Computed values

Crystal	Space group	Case	Theory	Remark	Result	experiment
ScGa2AlO6	Cm	at 3 GPa	PET-OMat-S+D3(BJ) (machine-learned potential)	-	volume 10.2 Å³/atom	-
BeBr2	Ibam	-3.6% [001] uniaxial strain	PBE+D3(BJ)	-	total (electronic + ionic) dielectric constant 4.1	-
Bi2Te3	R-3m	-	CHGNet 0.3.0+D3(BJ) (machine-learned potential)	-	volume 33.5 Å³/atom	volume 33.87 Å³/atom (diffraction)
WMoS2Se2	-	atomically thin sheet, +2.25% in-plane biaxial strain	r2SCAN	-	E_vac − E_CBM 4.41 eV	-
PtNi3Ge2Si2	Pm	-	PBE	-	shortest Pt–neighbor distance in the first coordination shell 2.373 Å; longest Pt–X distance (X = first-shell neighbor) 2.898 Å	-
NbMo2VS8	P-6m2	-	LDA	-	magnetic moment 0.00 μB per atom	-
ordered Hg0.25Mg0.75S	P3m1	-	PBE	-	lowest ω_opt(Γ) (< 0 if imaginary) 34.20 cm⁻¹	-
TaNb2N3	P-6m2	-	r2SCAN	doubtful	DOS near EF (about ±0.2 eV) 0.059 states/eV per atom	-
SnSi5C2Ge4	Pm	biaxially strained by -1% in the (001) plane	PBEsol	-	volume 17.4 Å³/atom	-
CoFe	Pm-3m	+1% [111] uniaxial strain	rSCAN	-	calculated band gap 0.00 eV	unstrained CoFe (phase not stated): band gap 0 eV (metallic, no gap)
BiInAsSb	R3m	lattice fixed to that of BiAlAsSb	PBEsol	-	mean nearest-neighbour distance 2.870 Å; average distance from the In site to its 6 nearest neighbors 2.969 Å	-
tetragonal chalcocite (Cu2S)	-	-	LDA	-	electron effective mass 0.25 mₑ	-
Hf5CN4	R-3m	-1.2% biaxial strain in the (0001) plane	PBEsol	-	perpendicular strain ε⊥ along the (0001) normal 1.007 %	-
Co3Te4	Fd-3m	-	MACE-MPA-0 (machine-learned potential)	-	incompressibility 90 GPa	-
SrMgTe2	P4/mmm	-	r2SCAN	-	direction-averaged hole mass mh (harmonic mean) 0.290 mₑ	-
ReMoS4	-	atomically thin sheet	rSCAN	-	vacuum work function 4.60 eV	-
wurtzite MgO	-	-	PBEsol	-	calculated band gap 3.30 eV	MgO (Fm-3m): band gap 8.0 eV (probably optical gap)
FeNi2	Cmmm	(100)-plane biaxial strain: +1.5%, cell clamped out of plane	PBE	-	DOS near EF (about ±0.2 eV) 0.857 states/eV per atom; spin polarization P close to the Fermi level -62.84 %; max. atomic spin moment ms 2.798 μ_B; E(ε) − E(0) 5.860 meV per atom; mean in-plane stress (negative in compression) 5.718 GPa	-
ordered Zr0.4Ti0.6N	R-3m	biaxially strained by +0.5% in the (0001) plane	PBE	-	unit-cell edge length a 3.130 Å; c-axis length 37.82 Å; density ρ 6.152 g/cm3; mean nearest-neighbour distance 2.184 Å; shortest Ti–neighbor distance in the first coordination shell 2.159 Å; longest Ti–X distance (X = first-shell neighbor) 2.172 Å	-
NbMoS3Se	P3m1	at 1.5 GPa	GFN1-xTB (tight binding)	doubtful: it relaxed to a cell whose proportions differ from the given one's by over 8%	DOS near EF (about ±0.2 eV) 0.742 states/eV per atom	-
Co2CuAl2	I4/mmm	-	SevenNet-l3i5 (machine-learned potential)	-	incompressibility 163 GPa	-
Li4MoFe3P4	Amm2	-	PBE	-	DOS near EF (about ±0.4 eV) 0.494 states/eV per atom; spin polarization P close to the Fermi level -29.75 %; max. atomic spin moment ms 1.380 μ_B	-
T2-phase NaNbO3	-	biaxially strained by -1% in the (110) plane	PBEsol	-	electron effective mass 0.39 mₑ	-
BaFe2ZrO6	P4/mmm	-	MACE-MPA-0 (machine-learned potential)	-	volume 12.1 Å³/atom	-